| crystal | space group | case | functional | remark | result | lab value |
|---|---|---|---|---|---|---|
| BaMgAg2Si | I-4m2 | in the unit cell of BaMgAg2Al | DFT-r2SCAN | - | DOS near EF (about ±0.2 eV) 0.420 states/eV per atom; intraband plasma frequency ωp (isotropic average) 3.713 eV; intraband plasma frequency ωp (E ∥ ab) 3.951 eV; Drude ħω_p (c-axis component) 3.184 eV; product of resistivity and electron mean free path, averaged over directions 22.66 10⁻¹⁶ Ω m²; product of resistivity and electron mean free path in the ab plane 19.43 10⁻¹⁶ Ω m² | - |
| In4PN2Sb | P-4m2 | - | MS-B86bl | - | DOS near EF (about ±0.2 eV) 0.244 states/eV per atom | - |
| MgScAu2 | P4/mmm | - | DFT-HSE06 | - | DOS near EF (about ±0.2 eV) 0.427 states/eV per atom; mean Fermi velocity ⟨vF⟩ 7.848 10⁵ m/s | - |
| L21 MnCo2Ge | - | - | DFT-PBEsol | - | DOS near EF (about ±0.2 eV) 0.317 states/eV per atom; mean Fermi velocity ⟨vF⟩ 5.092 10⁵ m/s; spin polarization near the Fermi level 97.41 %; maximum site-projected spin moment 2.987 μB | ordered moment = 3.25 μB (for Mn, XMCD) |
| La2MnSn | R3m | - | DFT-PBEsol | not the ground state | DOS near EF (about ±0.2 eV) 1.342 states/eV per atom; mean Fermi velocity ⟨vF⟩ 1.922 10⁵ m/s; spin polarization near the Fermi level -57.40 %; maximum site-projected spin moment 3.201 μB | - |
| Mn2Ge | P63/mmc | +3% shear strain between [0001] and [11-20] | DFT-r2SCAN | - | DOS near EF (about ±0.2 eV) 0.500 states/eV per atom; spin polarization near the Fermi level -23.06 %; maximum site-projected spin moment 3.459 μB; total energy per atom referenced to zero strain 2.105 meV atom⁻¹; shearing stress (τ) 1.639 GPa | - |
| TiIrPtNi | Pmmm | - | DFT (LDA) | - | DOS near EF (about ±0.2 eV) 0.764 states/eV per atom; mean Fermi velocity ⟨vF⟩ 2.907 10⁵ m/s | - |
| TiCu3 | Pm-3m | - | DFT-r2SCAN | - | DOS near EF (about ±0.2 eV) 1.199 states/eV per atom; mean Fermi velocity ⟨vF⟩ 2.742 10⁵ m/s; spin polarization near the Fermi level 41.90 %; maximum site-projected spin moment 0.967 μB; intraband plasma frequency ωp (isotropic average) 5.220 eV; product of resistivity and electron mean free path, averaged over directions 6.959 10⁻¹⁶ Ω m² | - |